{"formula": "AuF2H2Sc", "sg": "R3m, no. 160", "xc": "revTPSS", "remark": "doubtful: it includes the strain energy of another functional's geometry", "formation enthalpy [eV atom⁻¹]": -1.39}
{"formula": "O5Pb2Sb2", "sg": "P-3m1, no. 164", "xc": "SevenNet-l3i5 (machine-learned potential)", "remark": "doubtful: it includes the strain energy of another functional's geometry", "formation enthalpy [eV atom⁻¹]": -0.90}
{"formula": "GeNi4Si3V4", "sg": "Pm, no. 6", "xc": "r2SCAN", "remark": "doubtful: it includes the strain energy of another functional's geometry", "formation enthalpy [eV atom⁻¹]": -0.54}
{"formula": "C3NSc5", "sg": "P63mc, no. 186", "xc": "PBEsol", "formation enthalpy [eV atom⁻¹]": -0.66}
{"formula": "RuRh2Ni3Al6", "sg": "Pmm2", "xc": "PBEsol", "formation enthalpy [eV atom⁻¹]": -0.81}
{"formula": "copper tin oxide CuSnO2", "sg": "P4mm, no. 99", "xc": "vdW-DF-cx", "remark": "doubtful: it relaxed to a cell whose proportions differ from the given one's by over 8%", "formation enthalpy [eV atom⁻¹]": -0.96}
{"formula": "GeNi2Ru2Si", "sg": "P-6m2, no. 187", "xc": "PBEsol", "remark": "doubtful: it includes the strain energy of another functional's geometry", "formation enthalpy [eV atom⁻¹]": -0.31}
{"formula": "calcium iron cobalt antimonide CaFeCoSb2", "sg": "I-4m2, no. 119", "xc": "PBE", "remark": "not the ground state", "formation enthalpy [eV atom⁻¹]": -0.25}
{"formula": "Nb-Ti-Re compound Nb2TiRe", "sg": "P2/m, no. 10", "xc": "MACE-MPA-0 (machine-learned potential)", "formation enthalpy [eV atom⁻¹]": -0.16}
{"formula": "Al2GaNP2", "sg": "P3m1, no. 156", "xc": "vdW-DF-C09", "formation enthalpy [eV atom⁻¹]": -0.56}
{"formula": "SnGe5N8", "sg": "F-43m", "xc": "PBEsol", "remark": "doubtful: it includes the strain energy of another functional's geometry", "formation enthalpy [eV atom⁻¹]": -0.08}
{"formula": "NiAgCu2", "sg": "P2", "xc": "PBEsol", "formation enthalpy [eV atom⁻¹]": 0.14}
{"formula": "W-Ru-Pt compound W2RuPt", "sg": "Pmm2, no. 25", "xc": "PBEsol", "formation enthalpy [eV atom⁻¹]": -0.12}
{"formula": "iron nitride Fe4N", "sg": "Pm-3m, no. 221", "measured": "formation enthalpy = -11.09 kJ/mol (298 K)", "xc": "PBEsol", "formation enthalpy [eV atom⁻¹]": -0.10}
{"formula": "KO2SSb", "sg": "P4mm, no. 99", "xc": "LAK", "remark": "doubtful: it includes the strain energy of another functional's geometry", "formation enthalpy [eV atom⁻¹]": -1.35}
{"formula": "KLaZr2O6", "sg": "Amm2", "xc": "PBEsol", "formation enthalpy [eV atom⁻¹]": -3.28}
{"formula": "2H-SiC", "sg": "P63mc", "case": "started as wurtzite", "measured": "SiC (phase not stated): formation enthalpy = -65.3 kJ/mol (298 K, marked uncertain)", "xc": "PBE", "formation enthalpy [eV atom⁻¹]": -0.27}
{"formula": "TaSbO5", "sg": "Cmcm", "xc": "revPBE", "formation enthalpy [eV atom⁻¹]": -1.91}
{"formula": "SSeSn2Te2", "sg": "C2/m, no. 12", "xc": "rSCAN", "remark": "doubtful: it includes the strain energy of another functional's geometry", "formation enthalpy [eV atom⁻¹]": -0.25}
{"formula": "Fe-Co-Ni compound Fe2CoNi", "sg": "P3m1, no. 156", "xc": "LAK", "remark": "doubtful: it includes the strain energy of another functional's geometry", "formation enthalpy [eV atom⁻¹]": 0.07}
{"formula": "CaHfRu4Ge4", "sg": "C2/m", "xc": "PBE", "formation enthalpy [eV atom⁻¹]": -0.41}
{"formula": "CGeSi", "sg": "Cm, no. 8", "xc": "PBE", "formation enthalpy [eV atom⁻¹]": 0.38}
{"formula": "niobium ruthenium iridium oxide NbRu2IrO8", "sg": "Imm2, no. 44", "xc": "PBEsol", "formation enthalpy [eV atom⁻¹]": -1.45}
{"formula": "Pb-Ga compound Pb5Ga3", "sg": "Pmmm, no. 47", "xc": "PBEsol", "formation enthalpy [eV atom⁻¹]": 0.07}
{"formula": "Cu-Ni-Sn compound Cu2NiSn", "sg": "Amm2, no. 38", "measured": "Cu2NiSn (alloy, Fm-3m): formation enthalpy = -56.39 kJ/mol, or -0.1461 eV/atom (298 K, tin solution drop calorimetry)", "xc": "PBE", "remark": "doubtful: it includes the strain energy of another functional's geometry", "formation enthalpy [eV atom⁻¹]": -0.04}
{"formula": "Cu3Fe3SSe5", "sg": "P3m1, no. 156", "xc": "rev-vdW-DF2", "formation enthalpy [eV atom⁻¹]": -0.09}
{"formula": "magnesium zinc aluminum oxide MgZnAl4O8", "sg": "F-43m, no. 216", "xc": "PBEsol", "formation enthalpy [eV atom⁻¹]": -2.88}
{"formula": "C2CrMoTe2", "sg": "P2/m, no. 10", "xc": "PET-OMat-S (machine-learned potential)", "formation enthalpy [eV atom⁻¹]": 0.74}
{"formula": "Mn-Ru compound MnRu4", "sg": "R-3m, no. 166", "xc": "LDA", "remark": "doubtful: it includes the strain energy of another functional's geometry", "formation enthalpy [eV atom⁻¹]": 0.13}
{"formula": "Re2S5Se3SnTa", "sg": "P3m1, no. 156", "xc": "PBE+D3(BJ)", "formation enthalpy [eV atom⁻¹]": -0.41}
{"formula": "β-Si3N4", "sg": "P63/m", "case": "started as P63", "measured": "formation enthalpy = -828 kJ/mol, or -1.226 eV/atom (powder, 298.15 K, fluorine combustion calorimetry)", "xc": "vdW-DF-cx", "formation enthalpy [eV atom⁻¹]": -1.33}
{"formula": "BKLi2N2", "sg": "I4/mmm, no. 139", "xc": "LDA", "formation enthalpy [eV atom⁻¹]": -0.95}